Computed values

Within MACE-MPA-0 (machine-learned potential), orthorhombic Cs3BrI2 (Cmmm, no. 65) is found to have an average volume per atom of 48.0 Å³/atom. Within RPBE, monoclinic ordered In0.5Al0.25Ga0.25P0.5As0.5 (Pm, no. 6) is found to have an average volume per atom of 25.6 Å³/atom. Within GGA-PBE, orthorhombic ordered InAs0.5Sb0.5 (Pmn21, no. 31) is found to have an average volume per atom of 32.6 Å³/atom. Within PET-OMAD-S (machine-learned potential), trigonal ordered W0.5Mo0.5N (P3m1, no. 156) is found to have an average volume per atom of 11.5 Å³/atom. Within MACE-MPA-0+D3(BJ) (machine-learned potential), KLiBi2Al2Ta2O12 (I4mm) is found to have an average volume per atom of 12.0 Å³/atom. Within PBE+D3(BJ), rhombohedral Pt3TeSe5 (R3, no. 146) is found to have an average volume per atom of 20.5 Å³/atom. Within GGA-PBE, orthorhombic ordered W0.75Mo0.25Si2 (Immm, no. 71) is found to have an average volume per atom of 13.7 Å³/atom. Within GGA-PBE, orthorhombic ReP3 (Pnma, no. 62) is found to have an average volume per atom of 15.7 Å³/atom. Experiment gives Bi2O2Se (I4/mmm) a volume of 18.49 Å³/atom (diffraction). tetragonal Bi2O2Se (I4/mmm, no. 139) was studied in PBE+D4, where its average volume per atom equals 18.6 Å³/atom. monoclinic ScNi6C2Te2 (Pm, no. 6) was studied in GGA-PBEsol, where its average volume per atom equals 14.3 Å³/atom. hexagonal ZrWC2 (P-6m2, no. 187) was studied in GGA-PBEsol, where its average volume per atom equals 11.2 Å³/atom. Within r²SCAN, Si4Sn3Ge (P-43m) is found to have an average volume per atom of 25.7 Å³/atom. Within GGA-PBEsol, orthorhombic VNbS4 (Cmmm, no. 65) is found to have an average volume per atom of 18.2 Å³/atom. Experiment gives MgCuSn (F-43m) a volume of 20.09 Å³/atom (diffraction). half-Heusler MgCuSn was studied in GGA-PBE, where its average volume per atom equals 20.3 Å³/atom. As measured, ZnO (P63mc) has a volume of 11.90 Å³/atom (298 K, diffraction). Within MACE-MPA-0 (machine-learned potential), wurtzite ZnO is found to have an average volume per atom of 12.4 Å³/atom. As measured, InGaO3 (P63/mmc) has a volume of 11.42 Å³/atom (diffraction). InGaO3 (R3c) was studied in GGA-PBEsol, where its average volume per atom equals 11.0 Å³/atom. Within MACE-MPA-0 (machine-learned potential), MgHfRe2Fe2 (Pm) is found to have an average volume per atom of 15.5 Å³/atom. In experiments on BaMgSi (P4/nmm), the volume is 27.88 Å³/atom (diffraction). tetragonal BaMgSi (P4/nmm, no. 129) was studied in PET-OMAD-S (machine-learned potential), where its average volume per atom equals 27.3 Å³/atom. monoclinic InAl5 (C2/m, no. 12) was studied in MACE-MPA-0 (machine-learned potential), where its average volume per atom equals 18.1 Å³/atom. monoclinic ordered Sc0.6Al0.2In0.2N (Cm, no. 8) was studied in r²SCAN, where its average volume per atom equals 11.1 Å³/atom. Experiment gives SnSb2Te4 (R-3m) a volume of 31.94 Å³/atom (diffraction). rhombohedral SnSb2Te4 (R-3m, no. 166) was studied in optB88-vdW, where its average volume per atom equals 34.6 Å³/atom. cubic Rb2KScH6 (Fm-3m, no. 225) was studied in PET-MAD-S 1.6 (machine-learned potential), where its average volume per atom equals 18.5 Å³/atom. Within r2SCAN+rVV10, zinc-blende Si0.5Ge0.5 (F-43m, no. 216) is found to have an average volume per atom of 21.3 Å³/atom. FeCoPtNi (Pm) was studied in EAM (force field), where its average volume per atom equals 11.8 Å³/atom.